Calculated properties

GaAlN2 in Cm by PBEsol -> calculated E_gap 2.9 eV
tin monoxide in Pmn21 by HSE06 -> calculated E_gap 2.1 eV [observed: SnO (P4/nmm): band gap 0.7 eV]
Cs2PtBr6, (110) film, about 8 Å thick (on the ordered crystal's own axes), with F for the outermost Br by HSE06@PBE -> calculated E_gap 2.9 eV
indium monosulfide in R3m by PBE0 -> calculated E_gap 2.1 eV [observed: InS (Pnnm): band gap 1.9 eV (single crystal, 300 K, optical measurements)]
(100) rubidium trisulfide surface in Cmc21, 7.6 Å film by HSE06@PBE -> calculated E_gap 2.7 eV
zirconium tungsten nitride ZrWN2 in P-6 by LDA -> calculated E_gap 0.0 eV
titanium vanadium oxide TiVO4 in I-4m2, (100) face, 3.7 Å film by PBEsol -> calculated E_gap 0.0 eV
indium gallium aluminum antimonide InGa2Al2Sb5 in R3m, (11-20) face, 4.4 Å film by r²SCAN0+D4 -> calculated E_gap 2.6 eV
Hg3S2Se in Cm by r²SCAN+D3(BJ)-ATM -> calculated E_gap 0.0 eV
TiSeS, sheet by GFN1-xTB (tight binding) -> calculated E_gap 0.4 eV
ordered K2Se0.5Te0.5 in R-3m by PBE -> calculated E_gap 2.1 eV
cesium silver gallium fluoride Cs2AgGaF6 in Fm-3m, (110) face, 6.4 Å film by PBE -> calculated E_gap 2.7 eV